TeSe (#123), (110) face, 11.5 Å thin film | PW91 | workfunction 4.88 eV
NbSe2 (P63/mmc), sheet, 1 layer | LDA | workfunction 5.78 eV [experimental value: NbSe2 (P63/mmc): work function = 5.9 eV]
HfMoAs₄ (#8), (010) face, 5.0 Å thin film | PBEsol | workfunction 4.25 eV
Pb6S3Se2Te (C2/m), (100) surface, 6.4 Å film | PBE (remark: doubtful) | workfunction 4.17 eV
HfAl (P-6m2), (11-20) surface, 10.7 Å film | PBE | workfunction 3.31 eV
LaCo₂B₂ (#139), (100) face, 3.6 Å thin film | PBEsol | workfunction 3.55 eV
Ag, (101̄0) surface slab, thickness ~7 Å, In replacing the outermost Ag atoms | PBEsol | workfunction 4.42 eV
LaTh₃Zn₂ (#42), (110) face, 7.3 Å thin film | r2SCAN+SOC | workfunction 3.12 eV